Simulation summary

DD-r²SCANH with spin-orbit coupling gives monoclinic tin hypothiodiphosphate in Pc a calculated VBM–CBM gap of 2.80 eV.
r²SCAN+U predicts that orthorhombic potassium tetrafluoromanganate(III) in Cmc21 (element: K) has an energy relative to competing phases after complete removal of potassium of 7 meV atom⁻¹.
r²SCAN+rVV10 gives tetragonal AcAgSe2 in I4/mcm a calculated Eg (direct) of 1.06 eV.
r²SCAN+rVV10 predicts that CsRbKTe3 in Amm2 has a ΔEf of -1.01 eV per atom.
DFT (r2SCAN) gives PtAu in P3m1 a net spin moment of 0.00 μB/atom.
DFT-PBE gives trigonal NaSrYI6 in P-31c a calculated VBM–CBM gap of 3.11 eV.
rev-vdW-DF2 gives cubic silicon disulfide in Pa-3 a mean atomic volume of 15.8 Å³ per atom. In experiments on SiS2 (I-42d), the volume is 21.34 Å³/atom (diffraction).
hybrid DFT (HSE06) predicts that cubic Cs2NiBr6 in Fm-3m has a calculated VBM–CBM gap of 1.20 eV.
DFT (r2SCAN) predicts that trigonal EuAlTeO6 in P312 (remark: the magnetic order is undecided) has a net spin moment of 0.67 μB/atom.
G0W0 with the Bethe-Salpeter equation (from r²SCAN) predicts that rhombohedral K4BeAs2 in R-3m has a calculated G0W0+BSE optical gap of 1.93 eV, a lowest direct exciton energy (G0W0+BSE) of 1.96 eV and a calculated excitonic binding energy entering the optical bandgap of 0.28 eV.
DFT-PBE predicts that orthorhombic Pb2AuI7 in I212121 has a ΔEf of -0.38 eV per atom.
DFT (r2SCAN) gives rhombohedral AuSn2As2 in R-3m a mean atomic volume of 24.4 Å³ per atom.
DFT (r2SCAN) gives rhombohedral KScSe2 in R-3m a ΔEf of -1.88 eV per atom.
r²SCAN+rVV10 predicts that trigonal ZrTeSe in P3m1 has a crystallographic density Dx of 5.81 g/cm3, a ΔE vs. competing phases of 3 meV atom⁻¹ and a cohesive energy Ec of 5.04 eV per atom.
DFT-PBE predicts that monoclinic Ti2O2(BO3) in C2/c has a mean atomic volume of 9.9 Å³ per atom.
DFT (r2SCAN) predicts that cubic Zr6PbBi in F4132 has a ΔEf of -0.25 eV per atom.
DFT-PBE gives tetragonal Ce2CoIn8 in P4/mmm a mean atomic volume of 24.4 Å³ per atom. Experiment gives it a volume of 23.98 Å³/atom (diffraction).
DFT (r2SCAN) predicts that tetragonal CeIr4B4 in P42/n has a mean atomic volume of 12.9 Å³ per atom.
hybrid DFT (HSE06) predicts that triclinic Na3LiGe2O6 in P1 has a calculated VBM–CBM gap of 5.01 eV.
HSEsol gives LiYTe2 in I-42d a net spin moment of 0.00 μB/atom.
r²SCAN+U gives orthorhombic LiMnFeCl6 in Pnn2 a highest magnetic moment on any atom of 4.44 μB, a magnetisation μ0M of 0.00 T and an energy by which FM order is favored over the best competing order of -71.2 meV per magnetic atom.
r²SCANh gives scheelite-type cesium perrhenate a calculated Eg (direct) of 5.80 eV, a calculated fundamental gap including spin–orbit effects of 5.77 eV, a crystallographic density Dx of 4.97 g/cm3 and a ΔE vs. competing phases of -205 meV atom⁻¹. When CsReO4 (orthorhombic H0_4, Pnma) is measured, the density is 4.99 g/cm³.
DFT (r2SCAN) predicts that triclinic Fe(OH)2Cl·H2O in P1 has a highest magnetic moment on any atom of 3.71 μB, a magnetisation μ0M of 0.00 T and an energy by which FM order is favored over the best competing order of -105 meV per magnetic atom.
r²SCAN+U+rVV10 gives tetragonal CsWCl4 in P4/mmm a highest magnetic moment on any atom of 1.87 μB, a magnetisation μ0M of 0.00 T and an energy by which FM order is favored over the best competing order of -116.9 meV per magnetic atom.